At the MACE-MPA-0 (machine-learned potential) level, monoclinic In₆S₇ in P2₁/m (biaxially strained by -1.5% in the (001) plane) shows a volume per atom of 24 Å^3/atom. Measurements on unstrained In6S7 (P21/m) find a volume of 22.86 Å³/atom (diffraction).

According to PBEsol+D3, rhombohedral C₄H₆N₄O₄ in R-3 (at p = 6 GPa) has a volume per atom of 7 Å^3/atom. Measurements on C4H6N4O4 (R-3) at ambient pressure find a volume of 9.41 Å³/atom (293 K, diffraction).

At the PET-OMAD-S+D3(BJ) (machine-learned potential) level, rhombohedral ZrTiSnS₆ in R3 (remark: doubtful: it relaxed to a cell whose proportions differ from the given one's by over 8%) shows a volume per atom of 20 Å^3/atom.

According to MACE-MPA-0 (machine-learned potential), tetragonal Fe₂PtAgNi₄ in P4/mmm has a volume per atom of 13 Å^3/atom.

According to DFT-PBEsol, LiGe2 in R-3m has a volume per atom of 19 Å^3/atom.

At the PET-OMat-S (machine-learned potential) level, NiAu8 in I4/mmm (-1% uniaxial strain along [100]) shows a volume per atom of 17 Å^3/atom.

According to DFT-r2SCAN, Ag3P11 in Cm (at 1.5 GPa) has a volume per atom of 20 Å^3/atom. In experiments on Ag3P11 (Cm) at ambient pressure, the volume is 20.31 Å³/atom (diffraction).

According to vdW-DF2, orthorhombic TaAu₃ in Pmmn has a volume per atom of 20 Å^3/atom.

At the MACE-MPA-0+D3(BJ) (machine-learned potential) level, Ga2Al2BAs5 in P1 (P1 order with 53% unlike pairs) shows a volume per atom of 21 Å^3/atom.

According to PET-OMat-S (machine-learned potential), Sr2CdGeN in P21/m has a volume per atom of 26 Å^3/atom.

According to DFT-PBEsol, cubic Nb₂AlMo in Fm-3m has a volume per atom of 16 Å^3/atom.

At the PET-MAD-S 1.6 (machine-learned potential) level, tetragonal Pb₅S₂SeTe₂ in I4mm (at p = 1 GPa) shows a volume per atom of 30 Å^3/atom.